Calculated properties

Within BEEF-vdW, cubic Rb2AgCrCl6 [Fm-3m, No. 225] is found to have a calculated largest gap near EF of 1.173 eV and a calculated ε(lowest unoccupied) − ε(highest occupied) of 1.173 eV. Within HSE, Se substituting for Be in BeO [P42/mnm] (12.5% Se) is found to have a calculated largest gap near EF of 2.723 eV and a calculated ε(lowest unoccupied) − ε(highest occupied) of 2.723 eV. In the lab, undoped BeO (wurtzite, P63mc) shows a band gap of 10.59 eV. Within r2SCAN0, a neutral oxygen self-interstitial (O_i) in orthorhombic SrPb3Ti4O12 [Amm2, No. 38] (supercell size: 40 atoms) is found to have a calculated largest gap near EF of 4.120 eV and a calculated ε(lowest unoccupied) − ε(highest occupied) of 4.120 eV. Antimony on the molybdenum site (Sb_Mo) (5-fold site) in triclinic TlMo2O2Cl7 [P-1, No. 2] (1/8 substitution) was studied in LDA, where its calculated largest gap near EF equals 0.964 eV and its calculated ε(lowest unoccupied) − ε(highest occupied) equals 0.305 eV. Nitrogen on the sulfur site (N_S) (site 2 of 8) in monoclinic BeCdZn2S4 [Cm, No. 8] (doped with 3.12% nitrogen) was studied in HSE, where its calculated largest gap near EF equals 3.015 eV and its calculated ε(lowest unoccupied) − ε(highest occupied) equals 0.000 eV. Gold on the zinc site (Au_Zn) in beta-NaFeO2-type ZnGeN2 (1/8 substitution) was studied in TPSSh, where its calculated largest gap near EF equals 0.895 eV, its calculated ε(lowest unoccupied) − ε(highest occupied) equals 0.712 eV, its net μ_spin per cell equals 1 Bohr magnetons and its maximum local spin moment equals 0.358 Bohr magnetons. In experiments on undoped ZnGeN2 (Pna21), the band gap is 3.4 eV (photoluminescence). orthorhombic InGaBAs3 [Imm2, No. 44] was studied in evGW0@r2SCAN, where its calculated largest gap near EF equals 0.495 eV and its calculated ε(lowest unoccupied) − ε(highest occupied) equals 0.495 eV. trigonal In2GaN3 [P31m, No. 157] was studied in HSE, where its calculated largest gap near EF equals 1.210 eV and its calculated ε(lowest unoccupied) − ε(highest occupied) equals 1.210 eV. Within HSE, zinc on the aluminum site (Zn_Al) in tetragonal Cu2AlBS4 [I-4, No. 82] (1/4 substitution) is found to have a calculated largest gap near EF of 2.978 eV and a calculated ε(lowest unoccupied) − ε(highest occupied) of 0.000 eV. Germanium on the silicon site (Ge_Si) (site 2 of 2) in monoclinic SiO2 [Cc, No. 9] (1/16 substitution) was studied in r²SCAN, where its calculated largest gap near EF equals 6.096 eV and its calculated ε(lowest unoccupied) − ε(highest occupied) equals 6.096 eV. Experimentally, undoped SiO2 (phase not stated) has a band gap of 9.0 eV (indirect). monoclinic Y3Sc2AlN6 [Cm, No. 8] was studied in r²SCAN, where its calculated largest gap near EF equals 0.708 eV and its calculated ε(lowest unoccupied) − ε(highest occupied) equals 0.708 eV. N substituting for O (site 3 of 4) in MgZnO2 [Cmmm] (1 in 12) was studied in HSE (remark: doubtful: a hybrid seldom loses a moment, so this one has probably kept a false state from its start), where its calculated largest gap near EF equals 3.036 eV, its calculated ε(lowest unoccupied) − ε(highest occupied) equals 0.000 eV, its net μ_spin per cell equals 0.000 Bohr magnetons and its maximum local spin moment equals 0.000 Bohr magnetons. In the lab, Mg0.5Zn0.5O (alloy) shows a band gap of 4.5 eV (film). A neutral missing oxygen atom (v_O) (site 2 of 6) in monoclinic CdZnSiO4 [Cm, No. 8] (supercell size: 28 atoms) was studied in BLYP+D3, where its calculated largest gap near EF equals 1.477 eV and its calculated ε(lowest unoccupied) − ε(highest occupied) equals 1.477 eV. Ba substituting for Sr in SrIn2SnO6 [R3] (1 in 4) was studied in B1WC, where its calculated largest gap near EF equals 2.610 eV and its calculated ε(lowest unoccupied) − ε(highest occupied) equals 2.610 eV. Within TASK, Bi substituting for Cu in Cu2CdSiS4 [Pmn21] (12.5% Bi) is found to have a calculated largest gap near EF of 1.644 eV and a calculated ε(lowest unoccupied) − ε(highest occupied) of 1.644 eV. Experimentally, undoped Cu2CdSiS4 (orthorhombic, Pmn21) has a band gap of 2.45 eV. Vanadium on the tungsten site in orthorhombic ordered W0.5Mo0.5SSe [Pmn21, No. 31] (1/4 substitution) was studied in HSE, where its calculated largest gap near EF equals 0.845 eV and its calculated ε(lowest unoccupied) − ε(highest occupied) equals 0.000 eV. In the lab, W0.5Mo0.5SSe (alloy, P63/mmc) shows an optical gap of 1.74 eV (nanostructure, UV-Vis absorbance).